{"compound": "Sr6In2N", "space_group": "Fm-3m, #225", "method": "DFT-r2SCAN", "average Bader volume of Sr [Å³]": 24.6, "average Bader volume of In [Å³]": 66.7, "average Bader volume of N [Å³]": 20.2}
{"compound": "C6H16Cl2GeP2", "space_group": "C2/c, #15", "method": "r2SCAN+rVV10", "nearest-neighbour bond length d(C–H) [Å]": 1.09, "nearest-neighbour bond length d(C–P) [Å]": 1.80, "nearest-neighbour bond length d(Ge–P) [Å]": 2.45, "nearest-neighbour bond length d(Ge–Cl) [Å]": 2.59}
{"compound": "FeBe5", "space_group": "F-43m, #216", "method": "DFT-r2SCAN", "enthalpy of formation [eV per atom]": -0.04}
{"compound": "TiSnTe6", "space_group": "C2/m", "method": "r2SCAN+rVV10", "DOS-weighted average of E − E_VBM over occupied Te 5s states [eV]": -11.20, "occupation n_5p per Te atom": 4.2, "DOS-weighted average of E − E_VBM over occupied Te 5p states [eV]": -2.85}
{"compound": "Na2Cr2O7", "space_group": "P-1, #2", "method": "DFT-r2SCAN", "shear modulus G [GPa]": 11.3, "elastic modulus (E) [GPa]": 29.4, "Poisson ratio": 0.30, "ρ_calc [g/cm³]": 2.78, "bulk modulus [GPa]": 22.5, "elastic anisotropy (universal index)": 4.1, "measured": "density = 2.52 g/cm³ (286 K)"}
{"compound": "Ag5Sn2", "space_group": "C2/c, #15", "method": "DFT-r2SCAN", "worst-axis resistivity scaling figure of merit ρ0 × λ [×10⁻¹⁶ Ω m²]": 18.8}
{"compound": "NbNi4Al", "space_group": "C2/m, #12", "method": "DFT-r2SCAN", "density of states at the Fermi level [per eV per atom]": 0.77}
{"compound": "TiV4Cr", "space_group": "P21/m, #11", "method": "DFT-r2SCAN", "Vzz at the Ti nucleus [×10²¹ V/m²]": 1.08, "asymmetry parameter of the electric field gradient at Ti": 0.73, "abs(CQ) for Ti [MHz]": 6.46, "highest ν_NQR(Ti) [MHz]": 1.31, "Vzz at the Cr nucleus [×10²¹ V/m²]": 1.11, "asymmetry parameter of the electric field gradient at Cr": 0.05}
{"compound": "Ag2NpO4", "space_group": "C2/m, #12", "method": "DFT-HSE06", "calculated band gap [eV]": 2.53}
{"compound": "ZrPt2Cu", "space_group": "Pmmn", "method": "DFT-r2SCAN", "shear modulus G [GPa]": 70.6, "elastic modulus (E) [GPa]": 190, "Poisson ratio": 0.34, "ρ_calc [g/cm³]": 14.4, "bulk modulus [GPa]": 202, "elastic anisotropy (universal index)": 0.39}
{"compound": "Ca4AsNTe", "space_group": "Cmcm, #63", "method": "r2SCAN+rVV10", "energy above the convex hull [meV atom⁻¹]": 8, "crystal binding energy relative to isolated atoms [eV per atom]": 4.24, "ρ_calc [g/cm³]": 3.67, "ΔEf with SOC [eV per atom]": -1.489}
{"compound": "Zr2Rh3Ir3", "space_group": "Pmmm, #47", "method": "DFT-r2SCAN", "enthalpy of formation [eV per atom]": -0.77}
{"compound": "CoSO4", "space_group": "Pmn21, #31", "method": "r2SCAN+U", "V/N [Å³ per atom]": 10.8, "measured": "CoSO4 (Pnma): volume = 11.45 Å³/atom (diffraction)"}
{"compound": "Li3Sc3HfS8", "space_group": "R-3m, #166", "method": "DFT-r2SCAN", "mh (∥ ab) [m_e]": 0.63, "mh* (∥ c) [m_e]": 1.3}
{"compound": "MgNbPd2", "space_group": "P4/mmm", "method": "DFT-r2SCAN", "reflectivity at 450 nm [%]": 46, "reflectivity at 550 nm [%]": 61, "reflectivity at 633 nm [%]": 64, "reflectivity at 650 nm [%]": 64}
{"compound": "Rb3Tl2O4", "space_group": "C2/c, #15", "method": "DFT-r2SCAN", "plasma frequency [eV]": 1.94, "root-mean-square Fermi velocity [×10⁵ m/s]": 4.17, "resistivity–mean free path product (ρλ) [×10⁻¹⁶ Ω m²]": 55.3, "minimum plasma frequency [eV]": 0.66, "largest principal plasma frequency [eV]": 2.42, "resistivity × MFP along the best axis [×10⁻¹⁶ Ω m²]": 36.3}